Ge2Bi2Te5, 2D form by r2SCAN meta-GGA -> electron affinity χ 4.17 eV
C15 PuPt2 by rMS-RPBEl -> cell volume per atom 18.3 Å^3/atom [experiment: volume 18.53 Å³/atom (diffraction)]
trigonal Hf3S4SeTe in P3m1, (0001)-plane biaxial strain: -0.8% by rev-vdW-DF2 -> cell volume per atom 23.3 Å^3/atom
monoclinic YMn3Ga9 in C2/m, +3% axial strain along [001] at fixed cross-section by HSE06 hybrid DFT -> electronic density of states near the Fermi level (within about 0.4 eV) 0.322 states/eV per atom, electron spin polarization in an energy window around E_F -23.89 %, largest on-site spin moment 3.643 μ_B
orthorhombic barium metasilicate, at a pressure of 6 GPa by DFT (PBEsol) -> computed VBM–CBM gap 5.13 eV
LaYSn2Sb2O12 in P31m, +0.75% biaxial strain in the (0001) plane by r2SCAN meta-GGA -> strain energy 1.290 meV atom⁻¹, avg. in-plane stress (+ = tension) 2.167 GPa
monoclinic Cu5Au5Sn2 in P2, at a pressure of 5 GPa by BEEF-vdW -> electronic density of states near the Fermi level (within about 0.4 eV) 0.278 states/eV per atom
tetragonal CaMnAlIn2 in P4/mmm by r2SCAN meta-GGA (remark: not the ground state; doubtful; without LO-TO splitting) -> highest optical phonon frequency at Γ 451 cm-1
rhombohedral FeNi2Au in R-3m, (0001)-plane biaxial strain: -0.75% by r2SCAN meta-GGA -> net spin moment 1.11 μB/atom
orthorhombic V5Ir in Cmmm, at a pressure of 6 GPa by vdW-DF-C09 -> electronic density of states near the Fermi level (within about 0.2 eV) 0.761 states/eV per atom
orthorhombic Co2Ni3Cu2Al7 in Amm2, under biaxial strain of -3% in the (010) plane, other dimensions fixed by DFT (PBEsol) -> electronic density of states near the Fermi level (within about 0.4 eV) 0.364 states/eV per atom, strain energy 29.81 meV atom⁻¹, avg. in-plane stress (+ = tension) -14.44 GPa
Ti2Cu3Ag3 in Pmm2, -1.2% biaxial strain in the (001) plane by MACE-MPA-0 (machine-learned potential) -> strain energy 2.650 meV atom⁻¹, avg. in-plane stress (+ = tension) -2.350 GPa